fcc Ag was studied in PBEsol, where its mean atomic volume equals 17 Å3/atom. In experiments on it, the volume is 17.05 Å³/atom (293 K, diffraction). TaAlBa2O6 in Fm-3m was studied in SevenNet-l3i5 (machine-learned potential), where its mean atomic volume equals 13 Å3/atom. H2HgSnO4 in Pmc2_1 (-1% biaxial strain parallel to (001)) was studied in SevenNet-0 (machine-learned potential), where its mean atomic volume equals 11 Å3/atom. NiFeB2 in Pmc2_1 (+2.25% biaxial strain parallel to (001)) was studied in PBEsol, where its mean atomic volume equals 8 Å3/atom. Within PBEsol, ScMg2PO2 in I4/mmm is found to have a mean atomic volume of 13 Å3/atom. Within PBEsol, Nb4C3Si in P6_3/mmc (uniaxial [0001] strain of -3%) is found to have a mean atomic volume of 12 Å3/atom. SnCuAg2 in P3m1 was studied in PBE, where its mean atomic volume equals 19 Å3/atom. fcc Cu was studied in revPBE, where its mean atomic volume equals 12 Å3/atom. In experiments on it, the volume is 11.81 Å³/atom (diffraction). Within PBE+D3(BJ), Bi2SbSe3 in P3m1 is found to have a mean atomic volume of 28 Å3/atom. Within PBE, zinc-blende MgTe is found to have a mean atomic volume of 34 Å3/atom. When MgTe (P63mc) is measured, the volume is 32.42 Å³/atom (diffraction). MoTiSi4 in F222 (uniaxial [100] strain of -2%) was studied in PBEsol, where its mean atomic volume equals 13 Å3/atom. Within r2SCAN, SnSi4CGe4 in R3m is found to have a mean atomic volume of 20 Å3/atom.